Task: estimate the LDA result for a 2D form of NiO₄Pt [C2/m] (layer count 1).
Answer: calculated smallest direct gap 0.542 eV

Task: estimate the HSE06@PBE result for the (001) surface plane of HfGeO₄ (hafnium germanate) [I4₁/a] (7.9 Å thick).
Answer: calculated smallest direct gap 5.405 eV

Task: estimate the HSE06@PBE result for the BeS₃Zn₂(112̄0) surface [P3m1] (7.3 Å thick).
Answer: calculated smallest direct gap 4.152 eV

When bulk Al2O3 (α, R-3c) is measured, the band gap is 8.8 eV (direct).
Task: estimate the HSE06@PBE result for the θ-aluminum(III) oxide(100) surface [C2/m] (11.5 Å thick).
Answer: calculated smallest direct gap 6.369 eV

Q: What does r²SCAN give for the (010) surface plane of YScO₃ (yttrium orthoscandate) [P2₁/m] (5.6 Å thick)?
A: The calculated smallest direct gap is 3.743 eV.

Q: What does r²SCAN give for the HfO₄Sn(100) surface [Cmmm] (13.6 Å thick)?
A: The calculated smallest direct gap is 2.182 eV.

Task: estimate the PBEsol result for the Al₃Ga₂P₅(010) surface [Cm] (3.9 Å thick).
Answer: calculated smallest direct gap 2.141 eV

Experiment gives bulk Ge2SSe (alloy, Pnma) a smallest direct gap of 1.38 eV (polarised absorption and photoreflectance).
Q: What does HSE06@PBE give for a 2D form of Ge₂SSe [Pmc2₁] (3-layer stack)?
A: The calculated smallest direct gap is 1.564 eV.

As measured, bulk BeO (wurtzite, P63mc) has a band gap of 10.59 eV.
Q: What does PBE+D3 give for the beta-beryllium monoxide(001) surface (9.4 Å thick)?
A: The calculated smallest direct gap is 5.431 eV.

When bulk BAs (zinc blende, F-43m) is measured, the smallest direct gap is 4.12 eV (300 K, spectroscopic ellipsometry).
Q: What does HSE06 give for a 2D form of BAs (boron monoarsenide) [P6₃/mmc] (4-layer stack)?
A: The calculated smallest direct gap is 0.313 eV.

Task: estimate the HSE06 result for the Pb₂STe(112̄0) surface [R3̄m] (8.7 Å thick).
Answer: calculated smallest direct gap 1.843 eV

Task: estimate the rev-vdW-DF2 result for a 2D form of rucklidgeite (Bi₂PbTe₄) (layer count 1).
Answer: calculated smallest direct gap 1.257 eV